Computed values

formula, space group, case, theory, cell volume per atom [Å3/atom], observed
monoclinic Ca4GeN4, P2_1/c, -3% (010) biaxial strain, PET-OMat-S (machine-learned potential), 15.1, -
trigonal In6PAs3Sb2, P3m1, +1.2% (0001) biaxial strain, PBE, 25.4, -
tetragonal Sr2TiOsS6, I4/m, -, PW91, 21.0, -
Ba3Al2Si2, Immm, +0.5% biaxial strain in the (001) plane, PET-OMAD-S (machine-learned potential), 30.4, unstrained Ba3Al2Si2 (Immm): volume 29.86 Å³/atom (diffraction)
hcp Mg, P63/mmc, -, SevenNet-l3i5 (machine-learned potential), 22.9, volume 23.79 Å³/atom (diffraction)
trigonal ReMoS2Te2, P3m1, +1% (0001) biaxial strain, PBE+D3(BJ), 20.2, -
orthorhombic GaAl2B2As5, Imm2, -, r2SCAN, 18.9, -
monoclinic Zn4S3O, Cm, +1.2% (010) biaxial strain, PBEsol+D3, 17.3, -
orthorhombic In2AlN3, Cmc2_1, +2.25% (100) biaxial strain, PBEsol+D3, 14.0, -
trigonal In2AlNP2, P3m1, -, PBEsol, 20.3, -
trigonal MnFeNi, P3m1, under uniaxial strain of -1.5% in the [0001] direction, PBE, 10.5, -
tetragonal Fe2Co3Ni3, P-4m2, +1.5% (001) biaxial strain, MEAM (force field), 11.4, -
hexagonal W2S3Se, P-6m2, P-6m2 atomic arrangement with 20% mixed pairs, PBE+D3(BJ), 18.0, -
MgMo4Al, C2/m, -2.4% biaxial strain in the (001) plane, PET-OMat-S (machine-learned potential), 15.9, -
Pt2CuAl, P4/mmm, +3% uniaxial strain along [110], PBE, 14.3, -
Li2GaAlO4, C2/m, +2% biaxial strain in the (001) plane, PBE+D3, 8.8, -
AlSb, F-43m, -, PET-OMat-S+D3(BJ) (machine-learned potential), 29.1, volume 28.86 Å³/atom (diffraction)
ZrNb5CN5, P3m1, +1% uniaxial strain along [11-20], PBEsol, 10.8, -
BaAl2TiO6, R32, -, MACE-MPA-0 (machine-learned potential), 11.2, -
orthorhombic Hg2TeO3, Pma2, external pressure of 0.5 GPa, PBE+D3(BJ), 19.4, Hg2TeO3 (Pma2) at ambient pressure: volume 19.69 Å³/atom (diffraction)
cubic AuScAg2, Fm-3m, -, r2SCAN, 18.1, -
rhombohedral InGaAsSb, R3m, under uniaxial strain of +0.75% in the [11-20] direction, PET-MAD-S 1.6 (machine-learned potential), 28.7, -
orthorhombic GeSc2SeTe3, Imm2, -, PET-OMat-S (machine-learned potential), 28.5, -
tetragonal CoRuGeSi, P4mm, -, r2SCAN, 12.8, -